Computed values

Calculations on orthorhombic NaLaSrSSe2 in Cmcm with PET-OMAD-S (machine-learned potential) yield a bulk modulus of 39 GPa.
Calculations on orthorhombic Nb2MgO5 in Cmcm with DFT (PBEsol) yield a V/N of 14.1 A^3/atom.
With r2SCAN meta-GGA, we obtain for trigonal TiSc in P-3m1 (2 + 2 superlattice) (remark: doubtful) a direction-averaged ω_p of 3.045 eV, a Drude ħω_p (ab-plane component) of 3.169 eV, a c-axis Drude plasma frequency of 2.780 eV, a bulk resistivity × MFP, directional mean of 15.53 10⁻¹⁶ Ω m², an in-plane ρλ product of 14.74 10⁻¹⁶ Ω m² and a ρλ along the c-axis of 17.39 10⁻¹⁶ Ω m².
Calculations on MgCN2 in R-3m (at 16 GPa) with GLLB-SC (remark: doubtful: the differences between the cells may be largely numerical noise or rounding) yield a hole effective mass m_h* harmonically averaged over directions of 1.519 m_0.
With DFT (PBEsol), we obtain for Mo2CGe in R3m (on the lattice of V2CGe) a computed E_g of 0.00 eV.
Calculations on Cd3Hg2Se3Te2 in Cm with r2SCAN meta-GGA yield a lowest Γ-point phonon frequency excluding acoustic modes (imaginary reported as negative) of 17.78 cm-1.
With r2SCAN meta-GGA, we obtain for CsLiS in R-3m (remark: doubtful) a hole effective mass m_h* harmonically averaged over directions of 2.310 m_0.
Calculations on orthorhombic AlIn3PSb3 in Amm2 with HSE06 hybrid DFT (remark: without LO-TO splitting) yield an ω_max(Γ) of 328 cm-1.
With r2SCAN meta-GGA, we obtain for tetragonal AlInCu2Se4 in I-4 (+0.75% biaxial strain in the (001) plane) (remark: without LO-TO splitting) an ω_max(Γ) of 342 cm-1.
With DFT (PBEsol), we obtain for rhombohedral MgRh3Sr2 in R-3m (remark: doubtful: the average over energy may be far from the value at the Fermi level itself, and can even change the other way) a density of states within about 0.4 eV of the Fermi energy of 0.946 states/eV per atom.
In the lab, unstrained Mg3BN3 (P63/mmc) shows a volume of 12.46 Å³/atom (diffraction). With MS0, we obtain for tetragonal magnesium boron nitride in P4/mmm (-1.2% uniaxial strain along [001]) a V/N of 10.5 A^3/atom.
With PET-MAD-S 1.6 (machine-learned potential), we obtain for In4GaAlNP5 in Cm a V/N of 22.1 A^3/atom.